When wurtzite zinc(II) oxide is calculated with GW (G0W0 from PBE), the calculated direct band gap is 1.838 eV. In experiments on it, the band gap is 3.4 eV.
We ran HSE06@PBE on SrWSe4 (space group I41/a) and found that its calculated direct band gap is 1.480 eV.
We ran HSE06@PBE on In2AlN3 (space group P-3m1) and found that its calculated direct band gap is 2.264 eV.
We ran r2SCAN meta-GGA on LiScS2 (space group R-3m) and found that its calculated direct band gap is 2.814 eV.
When InAlO3 (space group R3m) (-2.4% biaxial strain in the (0001) plane) is calculated with PW91, the calculated direct band gap is 2.401 eV.
We ran HSE06@PBE on spinel magnesium orthogermanate (+0.75% biaxial strain in the (001) plane) and found that its calculated direct band gap is 5.055 eV. As measured, Mg2GeO4 (spinel, Fd-3m) has an optical gap of 5.1 eV (film, spectroscopic ellipsometry).
When lithium tantalate (LiTaO3) (space group P6_322) is calculated with GGA-PBEsol, the calculated direct band gap is 3.390 eV. Experiment gives LiTaO3 (R3c) a smallest direct gap of 4.9 eV (298 K).
When BeZnS2 (space group P3m1) (+1% uniaxial strain along [0001]) is calculated with GW (G0W0 from PBE), the calculated direct band gap is 4.496 eV.
When CaC2-type strontium dicarbide is calculated with PBE0@PBE, the calculated direct band gap is 4.514 eV.
When boron nitride (BN) (space group P6_3/mmc) is calculated with revPBE+D3(BJ), the calculated direct band gap is 5.334 eV. Experiment gives BN (hexagonal (h-BN), P63/mmc) a smallest direct gap of 6.45 eV (film, doped, 300 K, photocurrent excitation spectroscopy).
We ran PBE0@PBE on B1 potassium fluoride (+1.5% biaxial strain in the (001) plane) and found that its calculated direct band gap is 9.048 eV. In experiments on unstrained KF (rocksalt, Fm-3m), the band gap is 10.7 eV.
When beryllium carbide (Be2C) (space group Fm-3m) (-0.8% uniaxial strain along [111]) is calculated with optB86b-vdW, the calculated direct band gap is 4.111 eV.
We ran HSEsol on ordered Mg0.5Hg0.5S (space group P-4m2) and found that its calculated direct band gap is 2.053 eV.
We ran GW (G0W0 from PBE) on KZnSb (space group P-6m2) (+1.5% biaxial strain in the (0001) plane) and found that its calculated direct band gap is 1.091 eV.
When ZrCoBi (space group F-43m) is calculated with GW (G0W0 from PBE), the calculated direct band gap is 1.789 eV.
We ran DFT-LDA on GaBP2 (space group R3m) (+1% biaxial strain in the (0001) plane) and found that its calculated direct band gap is 1.130 eV.
When SrHgO2 (space group R-3m) (+1.5% biaxial strain in the (0001) plane) is calculated with HSE06@PBE, the calculated direct band gap is 4.410 eV.
We ran r2SCAN meta-GGA on perovskite potassium magnesium trifluoride (at 9 GPa) and found that its calculated direct band gap is 9.387 eV.
We ran GGA-PBE on alpha-cristobalite germania and found that its calculated direct band gap is 3.118 eV. In experiments on GeO2 (rutile, P42/mnm), the band gap is 4.68 eV.
When magnesium antimonide (Mg3Sb2) (space group P-3m1) (-1.5% uniaxial strain along [11-20], other dimensions held) is calculated with HSE06@PBE, the calculated direct band gap is 1.830 eV.
When Mg3NF3 (space group Pm-3m) (+2.4% biaxial strain in the (111) plane, other dimensions held) is calculated with GW (G0W0 from PBE), the calculated direct band gap is 5.927 eV.
We ran GGA-PBEsol on LiPN2 (space group I-42d) (at 5 GPa) and found that its calculated direct band gap is 4.402 eV.
When marcasite-type iron diselenide (+2% uniaxial strain along [001]) is calculated with HSEsol, the calculated direct band gap is 2.121 eV.
We ran B3LYP on zinc blende ZnSe (space group F-43m) and found that its calculated direct band gap is 2.630 eV. Experiment gives ZnSe (F-43m) a band gap of 2.67 eV (cubic, 300 K).